First-principles data

TiRh4Al5 (P4/mmm, tetragonal), biaxially strained by -2.25% in the (001) plane by r2SCAN => lattice parameter a 2.888 Å, c 16.27 Å, theoretical density 7.269 g/cc, average distance from each atom to its closest neighbor 2.581 Å, minimum distance from Al to its nearest neighbors 2.544 Å, distance from Al to its farthest first-shell neighbor 3.086 Å
C4H8N2O3 (P2_1, monoclinic), at p = 3 GPa by HSE06+D3 => lattice parameter a 4.920 Å, b lattice parameter 6.300 Å, c 7.871 Å, theoretical density 1.804 g/cc, average distance from each atom to its closest neighbor 1.111 Å, minimum distance from O to its nearest neighbors 1.244 Å [experiment: C4H8N2O3 (P21): a = 5.062, b = 6.7, c = 8.054 Å (single crystal, 90 K, single-crystal X-ray diffraction, on the paper's own axes)]
InBrI2 (P-1, triclinic), at p = 4 GPa by HSE06+D3 => lattice parameter a 7.103 Å, b lattice parameter 6.663 Å, c 6.996 Å, theoretical density 5.755 g/cc, average distance from each atom to its closest neighbor 2.630 Å, avg. NN distance at the In site (4 neighbors) 2.694 Å
γ-trititanium pentoxide, -2.4% strain applied along the [100] axis by r2SCAN => lattice parameter a 9.861 Å, b lattice parameter 5.077 Å, c 7.224 Å, theoretical density 4.405 g/cc, average distance from each atom to its closest neighbor 1.945 Å, minimum distance from Ti to its nearest neighbors 1.882 Å [experiment: Ti3O5 (C2/c): a = 10.115, b = 5.074, c = 7.182 Å (on the paper's own axes); unstrained Ti3O5 (γ, monoclinic, C2/c): density = 4.35 g/cm³ (X-ray density)]